Within GGA-PBE, S substituting for N (site 1 of 3) in Hf6CN5 (space group P-3m1) (1 in 15) is found to have a unit-cell edge length a of 3.251 angstrom, a c of 15.90 angstrom, an average nearest-neighbor distance at the 6-coordinate dopant site of 2.499 angstrom and a volumetric strain based on volume per atom of 2.638 %.
A (11-20) film of NaYF4 (film thickness ~8 Å, {110}-oriented with respect to the parent cubic axes) was studied in LDA, where its unit-cell edge length a equals 6.464 angstrom, its b equals 6.620 angstrom, its mean nearest-neighbour (NN) spacing equals 2.164 angstrom and its thickness between the outermost atoms equals 5.889 angstrom.
α-Ta2C (space group P-3m1) (under -1.5% of biaxial strain in the (0001) plane) was studied in GGA-PBEsol, where its unit-cell edge length a equals 3.051 angstrom and its c equals 4.967 angstrom. Experimentally, unstrained Ta2C (β, hexagonal, P-3m1) has a = 3.103, c = 4.938 Å.
Within GGA-PBEsol, Ga substituting for Si (next to 6 Ti) in TaTi2C2Si (space group P3m1) (16.7% Ga) is found to have a unit-cell edge length a of 3.080 angstrom, a c of 17.71 angstrom, an average nearest-neighbor distance at the 6-coordinate dopant site of 2.719 angstrom and a volumetric strain based on volume per atom of 0.615 %.
Within GGA-PBE, hexagonal MoRu (space group P-6m2) is found to have a unit-cell edge length a of 2.771 angstrom, a c of 4.447 angstrom, a mass density of 11.06 g/cm^3, a mean nearest-neighbour (NN) spacing of 2.739 angstrom and a min. internuclear distance of 2.739 angstrom.
hexagonal RbSn2AsBr2 (space group P-6m2) was studied in r²SCAN, where its unit-cell edge length a equals 4.257 angstrom and its c equals 12.38 angstrom.
orthorhombic Mg2PtO4 (space group Imma) was studied in LDA, where its unit-cell edge length a equals 5.868 angstrom, its b equals 6.101 angstrom and its c equals 8.418 angstrom.
Within r²SCAN, orthorhombic TaNiB2 (space group Pnma) is found to have a unit-cell edge length a of 5.999 angstrom, a b of 3.108 angstrom, a c of 8.140 angstrom, a mass density of 11.44 g/cm^3, a mean nearest-neighbour (NN) spacing of 2.007 angstrom and a min. internuclear distance of 1.805 angstrom. Experiment gives it a = 6.041, b = 3.104, c = 8.171 Å (diffraction, on the paper's own axes). Experiment gives TaNiB2 (phase not stated) a density of 10.1 g/cm³.
orthorhombic Fe3Co2Ni (space group Cmmm) was studied in GGA-PBE, where its unit-cell edge length a equals 3.895 angstrom, its b equals 11.70 angstrom, its c equals 3.022 angstrom, its mass density equals 8.299 g/cm^3, its mean nearest-neighbour (NN) spacing equals 2.455 angstrom and its min. internuclear distance equals 2.445 angstrom.
Within GGA-PBEsol, calcium replacing scandium (Ca_Sc) (site 2 of 3) in tetragonal Sc5GaN6 (space group P4/mmm) (sublattice concentration 1/20) is found to have a unit-cell edge length a of 3.158 angstrom, a c of 13.33 angstrom, an average nearest-neighbor distance at the 6-coordinate dopant site of 2.333 angstrom and a volumetric strain based on volume per atom of 1.112 %.
Nitrogen replacing carbon (N_C) (site 3 of 3) in rhombohedral Ti8C5 (space group R-3m) (sublattice concentration 1/10) was studied in GGA-PBEsol, where its unit-cell edge length a equals 6.066 angstrom, its c equals 14.65 angstrom, its average nearest-neighbor distance at the 6-coordinate dopant site equals 2.117 angstrom and its volumetric strain based on volume per atom equals -0.817 %.
Within GGA-PBEsol, trigonal MgZn5S6 (space group P3m1) is found to have a unit-cell edge length a of 3.810 angstrom and a c of 18.79 angstrom.
Within GGA-PBEsol, antimony replacing selenium (Sb_Se) in tetragonal Cd2SeTe (space group P-4m2) (x_Sb = 25%) is found to have a unit-cell edge length a of 4.518 angstrom, a c of 6.236 angstrom, an average nearest-neighbor distance at the 4-coordinate dopant site of 2.742 angstrom and a volumetric strain based on volume per atom of 1.951 %.
Within GGA-PBEsol, triclinic TaNb3P4 (space group P1) is found to have a unit-cell edge length a of 3.318 angstrom, a b of 6.119 angstrom and a c of 6.623 angstrom.
Gallium replacing zinc (Ga_Zn) (next to 2 Ge, 4 Ti and 6 Zn) in monoclinic Zn3Ti2Ge3 (space group C2/m) (x_Ga = 16.7%) was studied in GGA-PBEsol, where its unit-cell edge length a equals 9.423 angstrom, its b equals 3.721 angstrom, its c equals 7.451 angstrom, its average nearest-neighbor distance at the 12-coordinate dopant site equals 2.785 angstrom and its volumetric strain based on volume per atom equals 0.062 %.
trigonal Sn2S2SeTe (space group P3m1) was studied in PBE+D3(BJ), where its unit-cell edge length a equals 3.791 angstrom and its c equals 12.19 angstrom.
Within r²SCAN, aluminum replacing sodium (Al_Na) in NaCl-type NaH (sublattice concentration 1/16) is found to have a unit-cell edge length a of 4.851 angstrom, an average nearest-neighbor distance at the 6-coordinate dopant site of 2.506 angstrom and a volumetric strain based on volume per atom of 4.073 %.
tetragonal Ru4RhCoAl6 (space group P4mm) was studied in GGA-PBEsol, where its unit-cell edge length a equals 4.185 angstrom and its c equals 8.873 angstrom.
Ba2ZrSnO6 (space group Fm-3m) was studied in r²SCAN, where its unit-cell edge length a equals 8.331 angstrom.
Phosphorus replacing sulfur (P_S) (site 4 of 4) in rhombohedral Zn3Al2S6 (space group R3) (x_P = 16.7%) was studied in r²SCAN, where its unit-cell edge length a equals 6.504 angstrom, its c equals 18.70 angstrom, its average nearest-neighbor distance at the 4-coordinate dopant site equals 2.334 angstrom and its volumetric strain based on volume per atom equals 0.511 %.
Within r²SCAN, rhombohedral RuCoAl2 (space group R-3m) is found to have a unit-cell edge length a of 4.113 angstrom and a c of 20.21 angstrom.
Within GGA-PBE, nitrogen replacing oxygen (N_O) (site 7 of 8) in monoclinic SnSiO4 (space group P2_1) (sublattice concentration 1/16) is found to have a unit-cell edge length a of 7.547 angstrom, a b of 7.379 angstrom, a c of 7.621 angstrom, a d_avg (doped site to nearest atom) of 1.782 angstrom and a volumetric strain based on volume per atom of -3.244 %.
Within GGA-PBE, cubic BaZrO3 (space group Pm-3m) is found to have a unit-cell edge length a of 4.231 angstrom. Experimentally, BaZrO3 (Pm-3m) has a = 4.192 Å (cubic perovskite, powder, 300 K, X-ray diffraction).
Within GGA-PBEsol, rhombohedral CuCrS2 (space group R3m) is found to have a unit-cell edge length a of 3.460 angstrom and a c of 18.10 angstrom. As measured, it has a = 3.483, c = 18.72 Å (rhombohedral).
Within GGA-PBE, nitrogen replacing oxygen (N_O) (next to 2 Ta) in tetragonal Ba2HfTaO6 (space group P4/mmm) (x_N = 3.33%) is found to have a unit-cell edge length a of 4.162 angstrom, a c of 8.303 angstrom, an average nearest-neighbor distance at the 2-coordinate dopant site of 1.993 angstrom and a volumetric strain based on volume per atom of 0.153 %.
Within GGA-PBEsol, sulfur replacing phosphorus (S_P) (next to 4 Nb and 2 Ta) in orthorhombic TaNbP2 (space group Imm2) (sublattice concentration 1/18) is found to have a unit-cell edge length a of 3.304 angstrom, a b of 3.309 angstrom, a c of 11.33 angstrom, an average nearest-neighbor distance at the 6-coordinate dopant site of 2.513 angstrom and a volumetric strain based on volume per atom of -0.105 %.
Zinc replacing tin (Zn_Sn) in D019 Fe3Sn (x_Zn = 16.7%) was studied in GGA-PBE, where its unit-cell edge length a equals 5.420 angstrom, its c equals 4.316 angstrom, its average nearest-neighbor distance at the 12-coordinate dopant site equals 2.677 angstrom and its volumetric strain based on volume per atom equals -2.718 %.
Within r²SCAN, carbon replacing nitrogen (C_N) (next to 1 Nb and 1 Ta) in monoclinic Ta3NbN4O4 (space group Cm) (x_C = 25%) is found to have a unit-cell edge length a of 13.40 angstrom, a b of 3.855 angstrom, a c of 6.768 angstrom, an average nearest-neighbor distance at the 2-coordinate dopant site of 2.013 angstrom and a volumetric strain based on volume per atom of 2.397 %.
Indium replacing lead (In_Pb) in trigonal Ag5Pb2O6 (space group P-31m) (sublattice concentration 1/4) was studied in r²SCAN, where its unit-cell edge length a equals 5.895 angstrom, its c equals 6.430 angstrom, its average nearest-neighbor distance at the 6-coordinate dopant site equals 2.189 angstrom and its volumetric strain based on volume per atom equals -2.311 %.
Bismuth replacing tin (Bi_Sn) in hexagonal MoSnS4 (space group P-6m2) (sublattice concentration 1/4) was studied in r²SCAN+D3(BJ), where its unit-cell edge length a equals 3.393 angstrom, its c equals 12.22 angstrom, its average nearest-neighbor distance at the 6-coordinate dopant site equals 2.649 angstrom and its volumetric strain based on volume per atom equals 1.351 %.
Within GGA-PBEsol, silicon replacing aluminum (Si_Al) in CuPt-ordered InAlP2 (space group R3m) (sublattice concentration 1/7) is found to have a unit-cell edge length a of 3.996 angstrom, a c of 19.65 angstrom, an average nearest-neighbor distance at the 4-coordinate dopant site of 2.315 angstrom and a volumetric strain based on volume per atom of -0.719 %.
Al2GaAs3 (space group Cc) was studied in GGA-PBEsol, where its unit-cell edge length a equals 6.965 angstrom, its b equals 12.06 angstrom and its c equals 6.965 angstrom.